magnesium aluminum zirconium oxide (MgAl2ZrO6) (space group Pmma, No. 51), Pmma ordered phase, 67% dissimilar pairs
functional: DFT (PBEsol)
m_h* (harmonic average over directions): 1.176 m0
E − E(Imm2 ordering): -0.844 meV/atom

α-silicon nitride (space group P31c, No. 159), under biaxial strain of +1% in the (0001) plane, other dimensions fixed
functional: DFT (PBEsol)
m_h* (harmonic average over directions): 1.348 m0

Cd2Sc2InGaO8 (space group C2/m), -2% biaxial strain in the (010) plane
functional: WC
m_h* (harmonic average over directions): 1.432 m0

β-zinc pyrovanadate (space group C2/m, No. 12), -1.2% axial strain in the [100] direction
functional: DFT (LDA)
m_h* (harmonic average over directions): 2.597 m0
strain-induced change in total energy: 0.597 meV/atom
longitudinal stress in uniaxial tension (+) or compression (−): -1.420 GPa

ordered PbHf0.5Ti0.5O3 (space group P4mm, No. 99)
functional: DFT (PBEsol)
m_h* (harmonic average over directions): 0.528 m0

rutile titanium dioxide, -0.75% biaxial strain parallel to (001)
functional: DFT (PBEsol)
m_h* (harmonic average over directions): 2.310 m0
strain-induced change in total energy: 1.357 meV/atom
mean in-plane stress (negative in compression): -2.830 GPa
expt.: unstrained TiO2 (anatase, I41/amd): hole mass = 0.8 m_e (298 K)

ZrCl4 (zirconium tetrachloride) (space group P2/c, No. 13)
functional: vdW-DF-cx
remark: doubtful
m_h* (harmonic average over directions): 2.323 m0

MgB2H8 (space group P42nm), +1% biaxial strain in the (100) plane, other dimensions held
functional: DFT (LDA)
m_h* (harmonic average over directions): 1.785 m0

CsPbBr3 (cesium lead bromide) (space group Amm2, No. 38), uniaxially strained by +2.4% along [010], zero transverse strain
functional: DFT (PBEsol)
m_h* (harmonic average over directions): 0.215 m0
strain-induced change in total energy: 1.909 meV/atom
longitudinal stress in uniaxial tension (+) or compression (−): 0.743 GPa
expt.: unstrained CsPbBr3 (Pnma): hole mass = 0.26 m_e (angle-resolved photoelectron spectroscopy)

TiGeO4 (space group Pmmm, No. 47), +2% axial strain in the [100] direction
functional: WC
m_h* (harmonic average over directions): 1.523 m0

TiBrCl (space group Imma)
functional: DFT (LDA)
remark: doubtful
m_h* (harmonic average over directions): 2.706 m0

ordered CsTlBr1.5Cl1.5 (space group Fmm2, No. 42), +1.6% axial strain in the [010] direction
functional: DFT (r2SCAN)
remark: doubtful
m_h* (harmonic average over directions): 0.566 m0

CdBeSeTe (space group Pmm2, No. 25)
functional: DFT (PBE)
m_h* (harmonic average over directions): 0.231 m0

thortveitite-type magnesium pyroarsenate (space group C2/m, No. 12), -2% axial strain in the [100] direction
functional: DFT (PBE)
m_h* (harmonic average over directions): 1.448 m0
strain-induced change in total energy: 1.544 meV/atom
longitudinal stress in uniaxial tension (+) or compression (−): -1.798 GPa

strontium aluminum selenide (SrAl2Se4) (space group Cccm, No. 66)
functional: DFT (PBEsol)
remark: doubtful
m_h* (harmonic average over directions): 0.676 m0

calcium scandium niobium oxide (Ca2ScNbO6) (space group P4/mmm, No. 123)
functional: DFT (PBE)
remark: doubtful
m_h* (harmonic average over directions): 1.378 m0

lead tin hafnium oxide (Pb2SnHfO6) (space group R3m, No. 160), uniaxially strained by -4.5% along [11-20], zero transverse strain
functional: DFT (PBE)
m_h* (harmonic average over directions): 0.796 m0
strain-induced change in total energy: 23.97 meV/atom
longitudinal stress in uniaxial tension (+) or compression (−): -11.94 GPa

KAuSeO6 (space group P312, No. 149)
functional: DFT (PBE)
remark: doubtful
m_h* (harmonic average over directions): 3.534 m0

ordered W0.75Mo0.25O3 (space group Pmm2, No. 25), under biaxial strain of -2.4% in the (001) plane, other dimensions fixed
functional: DFT (PBE)
remark: doubtful
m_h* (harmonic average over directions): 1.606 m0

Li4TiO4 (lithium orthotitanate) (space group Cmcm, No. 63), -1% axial strain in the [001] direction
functional: DFT (PBE)
remark: doubtful
m_h* (harmonic average over directions): 2.358 m0

CsSrBr3 (cesium strontium bromide) (space group Cm, No. 8)
functional: rSCAN
remark: doubtful
m_h* (harmonic average over directions): 1.685 m0

cadmium aluminum gallium sulfide (CdAlGaS4) (space group I-4, No. 82), -1% biaxial strain parallel to (110)
functional: DFT (PBEsol)
m_h* (harmonic average over directions): 0.490 m0
strain-induced change in total energy: 1.287 meV/atom
mean in-plane stress (negative in compression): -0.839 GPa

ordered ZnS0.6Se0.4 (space group R3m, No. 160), +1.2% axial strain in the [1-100] direction
functional: DFT (LDA)
m_h* (harmonic average over directions): 0.338 m0
strain-induced change in total energy: 0.758 meV/atom
longitudinal stress in uniaxial tension (+) or compression (−): 1.122 GPa

Ge2SiN4 (space group Pm, No. 6), +3% biaxial strain parallel to (001)
functional: DFT (PBEsol)
remark: doubtful
m_h* (harmonic average over directions): 1.305 m0
strain-induced change in total energy: 23.41 meV/atom

InAl3N4 (space group Cm)
functional: mBJ
remark: doubtful
m_h* (harmonic average over directions): 1.112 m0

HfGe3O8 (space group C2/m, No. 12), keeping the TiGe3O8 lattice
functional: DFT (PBEsol)
m_h* (harmonic average over directions): 1.430 m0

ordered Cd0.5Zn0.5Se0.5Te0.5 (space group Pm, No. 6), +1% biaxial strain parallel to (001)
functional: PBEsol+D3
m_h* (harmonic average over directions): 0.182 m0

WMoO6 (space group Pm), +1.5% biaxial strain in the (001) plane
functional: rVV10
remark: doubtful
m_h* (harmonic average over directions): 1.841 m0

tantalum vanadium oxide (TaVO5) (space group Pm, No. 6)
functional: r²SCAN+rVV10
m_h* (harmonic average over directions): 1.974 m0

GeSiO4 (space group C2), -1.5% uniaxial strain along [001], other dimensions held
functional: rSCAN
m_h* (harmonic average over directions): 4.342 m0

Sr2BiAsO6 (space group I4/m, No. 87), -4.5% biaxial strain parallel to (001)
functional: DFT (PBE)
remark: doubtful
m_h* (harmonic average over directions): 1.528 m0

lithium hafnium tungsten oxide (Li2HfWO6) (space group R3, No. 146), +2.4% axial strain in the [0001] direction
functional: DFT (PBE)
m_h* (harmonic average over directions): 2.012 m0
strain-induced change in total energy: 3.769 meV/atom
longitudinal stress in uniaxial tension (+) or compression (−): 4.859 GPa